Computed values

CsHTe (P2_1/m), under an applied pressure of 1 GPa; DFT (r2SCAN); volume 33.0 Å³/atom
As4Ga6InN3 (R3m); DFT (r2SCAN); density of states within about 0.4 eV of the Fermi level 0.066 states/eV per atom
intermetallic TiTaAl6 (C2/m); PET-OMat-S (machine-learned potential) (remark: without LO-TO splitting); top optical phonon 342 cm-1
CaLa2Ag6 (P6/mmm); hybrid DFT (HSE06); volume 25.1 Å³/atom
Al2As3In4Sb3 (P-4m2), (001) plane strained biaxially by +1.2%; hybrid DFT (HSE06); computed smallest direct gap 0.378 eV; median energy of the optical transitions 3.845 eV
potassium gadolinium telluride (KGdTe4) (P4/nbm); DFT-PBEsol; lattice constant a 6.746 Å; lattice constant c 8.772 Å; density 5.879 g/cm³; mean distance to the nearest neighbour 3.007 Å; vs observed: a = 6.843, c = 8.676 Å (diffraction)
GeS4Sc2 (C2/m); DFT-PBEsol; volume 20.9 Å³/atom
intermetallic MgZrPdZn (F-43m); hybrid DFT (HSE06); density of states within about 0.2 eV of the Fermi level 0.376 states/eV per atom; mean Fermi velocity 5.176 10⁵ m/s